Task: estimate the hybrid DFT (HSE06) result for BaAgBi(100) (P4/nmm) (thickness t = 12.4 Å).
Answer: calculated band gap 0.3 eV

Q: What does optPBE-vdW give for orthorhombic LaTiO3(100) (thickness t = 8.4 Å)?
A: The calculated band gap is 0.0 eV.
In the lab, bulk LaTiO3 (Pnma) shows a band gap of 0.1 eV (300 K, optical conductivity).